Computed values

SnReTeO8 (space group No. 156)
functional: r²SCAN+rVV10
N(E) within ~0.4 eV of EF: 0.160 states/eV per atom

ZrFe6Ge6 (space group No. 191), +3% shear, axes [1-100] and [11-20]
functional: PBE
N(E) within ~0.4 eV of EF: 0.859 states/eV per atom
spin polarization near EF: -21.24 %
maximum site-projected spin moment: 1.948 μB
energy difference ΔE with respect to the unstrained lattice: 2.439 meV/atom
shearing stress (τ): 1.948 GPa
measured: unstrained ZrFe6Ge6 (P6/mmm): ordered moment = 1.96 μB (for Fe, 2 K, powder neutron diffraction)

Nb5Si3 (space group No. 193)
functional: PBEsol
remark: doubtful: the average over energy may be far from the value at the Fermi level itself, and can even change the other way
N(E) within ~0.4 eV of EF: 0.689 states/eV per atom

Te2SO9 (space group No. 65), under 16 GPa pressure
functional: PBE
N(E) within ~0.4 eV of EF: 0.164 states/eV per atom

AgAlTe2 (space group No. 6), +1.5% strain applied along the [100] axis
functional: LDA
remark: doubtful: the average over energy may be far from the value at the Fermi level itself, and can even change the other way
N(E) within ~0.4 eV of EF: 0.472 states/eV per atom

HfW2TaSi4 (space group No. 6)
functional: PBEsol
N(E) within ~0.4 eV of EF: 0.489 states/eV per atom

MgCdSn8Se10 (space group No. 156), at the lattice parameters of MgCdZn8Se10
functional: PBEsol
N(E) within ~0.4 eV of EF: 0.367 states/eV per atom

VMo2N3 (space group No. 187)
functional: PBE
N(E) within ~0.4 eV of EF: 0.513 states/eV per atom

Al4HfZrC5 (space group No. 160)
functional: LDA
N(E) within ~0.4 eV of EF: 0.158 states/eV per atom

Cd2BiAsS6 (space group P-31m), P-31m order with 33% unlike pairs
functional: PBE
remark: doubtful
N(E) within ~0.4 eV of EF: 0.399 states/eV per atom

Ta5NbRu6 (space group C2/m), at 4 GPa
functional: r²SCAN
N(E) within ~0.4 eV of EF: 0.765 states/eV per atom

Sr4Sn3 (space group No. 220), at the lattice parameters of Sr4Bi3
functional: PBEsol
N(E) within ~0.4 eV of EF: 1.177 states/eV per atom

AgCu2Al (space group No. 44), -2.4% strain along the [001] axis, no transverse cell relaxation
functional: PBE
N(E) within ~0.4 eV of EF: 0.284 states/eV per atom

Pt4GeSi3 (space group No. 11), under 10 GPa pressure
functional: PBEsol
N(E) within ~0.4 eV of EF: 0.168 states/eV per atom

HfMoN (space group No. 6)
functional: LDA
N(E) within ~0.4 eV of EF: 0.500 states/eV per atom

TiTaNbAl9 (space group Fmm2)
functional: r²SCAN
N(E) within ~0.4 eV of EF: 0.252 states/eV per atom

GeSi9C2 (space group No. 8), +3% (010) biaxial strain, out-of-plane dimension fixed
functional: PBEsol
N(E) within ~0.4 eV of EF: 0.140 states/eV per atom
energy difference ΔE with respect to the unstrained lattice: 24.01 meV/atom
average in-plane stress (tensile positive): 7.394 GPa

hexagonal NiSe (space group P63/mmc)
functional: PBEsol
N(E) within ~0.4 eV of EF: 0.679 states/eV per atom

Mn5Si3-type Mo5Si3, -3% strain applied along the [0001] axis
functional: PBEsol
N(E) within ~0.4 eV of EF: 0.788 states/eV per atom

Pt5Se4 (space group No. 14)
functional: GFN1-xTB (tight binding)
N(E) within ~0.4 eV of EF: 0.433 states/eV per atom

WTa3O8 (space group Pmmm), -1.6% uniaxial strain along [100]
functional: PBE
N(E) within ~0.4 eV of EF: 0.413 states/eV per atom
energy difference ΔE with respect to the unstrained lattice: 3.106 meV/atom
uniaxial tensile stress (negative in compression): -5.232 GPa

LaMg2 (space group No. 194)
functional: WC
N(E) within ~0.4 eV of EF: 1.097 states/eV per atom

VS2 (space group No. 205), (001) in-plane biaxial strain of -1%
functional: PBEsol
remark: doubtful
N(E) within ~0.4 eV of EF: 0.919 states/eV per atom
spin polarization near EF: 52.13 %

Na2LiNi3O6 (space group P-1), -3% biaxial strain in the (010) plane
functional: RPBE
N(E) within ~0.4 eV of EF: 0.339 states/eV per atom
spin polarization near EF: 88.73 %
maximum site-projected spin moment: 0.785 μB